rock-salt HgTe (Fm-3m)
functional: r2SCAN meta-GGA
volume: 28 Å³/atom
observed: HgTe (F-43m): volume 33.85 Å³/atom (diffraction)

LaLuO3 (Pnma), point defect Ti(Lu), substituted fraction x = 1/8
functional: r2SCAN meta-GGA
net spin moment of the cell: 1 μB
largest spin moment on one atom: 0.707 μB

Rh5InAl4 (P4/mmm), (101) surface, 8.7 Å film
functional: PET-OMat-S (machine-learned potential)
surface energy: 2.1 J/m2

Ta2OsRu (C2)
functional: optB88-vdW
density of states within about 0.4 eV of the Fermi level: 0.707 states/eV per atom

CuBC4N4 (P-43m), point defect Ti(Cu), substituted fraction x = 1/4
functional: r2SCAN meta-GGA
remark: doubtful
largest spin moment on one atom: 1.228 μB

Y5Ir4Ni(1 1 0) surface (P4/mmm), t_film = 7.1 Å
functional: SevenNet-l3i5 (machine-learned potential)
surface energy: 0.9 J/m2

ordered Mg0.5Hg0.5Te(1 1 0) surface (I-42d), t_film = 11.4 Å
functional: HSE06 hybrid DFT
mean distance to the nearest neighbour: 2.770 Å
distance between the film's outermost nuclei: 9.636 Å
shortest distance between two atoms: 2.732 Å

YScAs(1 0 0) surface (P4/nmm), t_film = 6.1 Å
functional: MACE-MPA-0 (machine-learned potential)
surface energy: 1.0 J/m2

RhIr2Te6(1 0 0) surface (C2/m), t_film = 10.0 Å
functional: WC
work function: 4.8 eV

La4Zn2In (R-3m), neutral point defect O(i), 28-atom supercell, referenced to the pure elements
functional: SevenNet-l3i5 (machine-learned potential)
formation energy: -5.3 eV

HfTa2TiSe8, Br substituting for Se (site 1 of 8) in a sheet, 1 in 32
functional: MACE-MPA-0 (machine-learned potential)
substitution energy: -0.5 eV

ordered Ga0.4Al0.6N (C2/m), neutral point defect O(i), 40-atom supercell, referenced to the pure elements
functional: PBEsol+D3
remark: doubtful: it includes the strain energy of another functional's geometry
formation energy: 1.7 eV

CsPO2H2 (Pnma), point defect Si(P), substituted fraction x = 1/8
functional: r2SCAN meta-GGA
net spin moment of the cell: 1 μB
largest spin moment on one atom: 0.244 μB

Zr2CuSi4 (Cmcm), (001) surface, 3.7 Å film
functional: PET-OMat-S (machine-learned potential)
surface energy: 1.5 J/m2

CaY2Se4 (P2/m), point defect I(Se) (5-fold site), substituted fraction x = 1/16
functional: r2SCAN meta-GGA
theoretical widest gap near the Fermi level: 1.615 eV
theoretical gap between filled and empty levels: 0.000 eV

CuZnF5 (C2/c), neutral F vacancy (site 1 of 3), 28-atom cell
functional: HSE06 hybrid DFT
remark: not the ground state
theoretical widest gap near the Fermi level: 2.171 eV
theoretical gap between filled and empty levels: 0.000 eV
net spin moment of the cell: 5 μB
largest spin moment on one atom: 1.310 μB

perovskite ScVO3(0 0 1) surface, t_film = 5.0 Å
functional: r2SCAN meta-GGA
surface energy: 1.7 J/m2

Hf2ZrNi(1 1 0) surface (P4/mmm), t_film = 8.9 Å
functional: r2SCAN meta-GGA
work function: 3.8 eV

ordered Rb0.5K0.5BiO2(1 0 0) surface (C2), t_film = 6.5 Å
functional: r2SCAN meta-GGA
electron affinity: 2.2 eV

ordered SrS0.2Se0.8(1 0 0) surface (I4/mmm), t_film = 8.7 Å
functional: HSE06 hybrid DFT
mean distance to the nearest neighbour: 2.984 Å
distance between the film's outermost nuclei: 6.773 Å
shortest distance between two atoms: 2.896 Å

Sb2S2Se (C2/m), point defect Cl(S) (3-fold site), substituted fraction x = 1/12
functional: r2SCAN+rVV10
remark: doubtful: it includes the strain energy of another functional's geometry
substitution energy: 0.1 eV

KRh2P2(1 0 0) surface (I4/mmm), t_film = 5.8 Å
functional: DFT (PBEsol)
density of states within about 0.2 eV of the Fermi level: 0.733 states/eV per atom

In6Se7S (C2/m), close pair
functional: PET-OMAD-S (machine-learned potential)
remark: doubtful: it includes the strain energy of another functional's geometry
interaction energy of the pair (negative for attraction): -0.004 eV

InGa5PAs5 (Pm), point defect Al(Ga) (site 4 of 5), substituted fraction x = 1/10
functional: DFT-LDA
remark: doubtful: it includes the strain energy of another functional's geometry
substitution energy: -0.3 eV

TaMo8 (I4/mmm), point defect Pb(Mo) (next to 6 Mo and 2 Ta), substituted fraction x = 1/24
functional: r2SCAN meta-GGA
substitution energy: 2.5 eV

BaSrTe2 (P4/mmm), neutral Te vacancy (next to 2 Ba and 4 Sr), 32-atom cell, from the pure elements
functional: DFT (PBEsol)
formation energy: 4.0 eV

Ag7In3 (C2/m), (100) surface, 7.3 Å film
functional: WC
density of states within about 0.2 eV of the Fermi level: 0.480 states/eV per atom

Zr2PdCu3In2 (P-4m2), point defect Sn(In), substituted fraction x = 1/8
functional: HSE06 hybrid DFT
substitution energy: 0.0 eV

LiScNiSi (F-43m), neutral point defect V(Ni), 32-atom supercell, referenced to the pure elements
functional: PET-OMat-S (machine-learned potential)
formation energy: 1.9 eV

ordered Sn0.4Ge0.6Se0.2Te0.8(11-20) surface (R3m), t_film = 8.7 Å
functional: r2SCAN+rVV10
ionization energy: 5.0 eV

AuCu4 (I4/m)
functional: DFT (PBEsol)
formation energy: 0.0 eV/atom

RaCd2P2(11-20) surface (P-3m1), t_film = 6.6 Å
functional: HSE06 hybrid DFT
ionization energy: 4.0 eV